{"formula": "Cd2Zn2S3Te", "sg": "P3m1", "case": "(11-20) surface, 4.0 Å film", "xc": "PBEsol+D3", "calculated Eg [eV]": 2.82}
{"formula": "(010) Cs6InAs3 surface", "sg": "P2_1/m", "case": "12.9 Å film", "xc": "HSE06@PBE", "calculated Eg [eV]": 0.73}
{"formula": "1T-HfS2", "case": "2D sheet, 1 layer", "xc": "GLLB-SC", "calculated Eg [eV]": 2.32, "experiment": "bulk HfS2 (P-3m1): band gap = 1.96 eV"}
{"formula": "delta-GaSe", "sg": "P6_3mc", "case": "2D sheet, 3 layers", "xc": "HSE06@PBE", "calculated Eg [eV]": 1.94, "experiment": "GaSe (P63mc): band gap = 2.3 eV (film, 3 layers, 77 K, scanning tunnelling spectroscopy)"}
{"formula": "HfSnSe4", "sg": "C2/m", "xc": "HSE06@PBE", "calculated Eg [eV]": 0.97}
{"formula": "ZrN", "sg": "P63/mmc", "case": "(10-10) surface, 10.9 Å film", "xc": "LDA (VWN)", "calculated Eg [eV]": 0.00, "experiment": "bulk ZrN (NaCl type, Fm-3m): band gap = 0 eV (a metal, no gap)"}
{"formula": "ordered GaSe0.5S0.5", "sg": "P-3m1", "case": "2D sheet, 2 layers", "xc": "HSE06@PBE", "calculated Eg [eV]": 2.63}
{"formula": "Ru4GeB", "sg": "P4mm", "xc": "PBEsol", "calculated Eg [eV]": 0.00}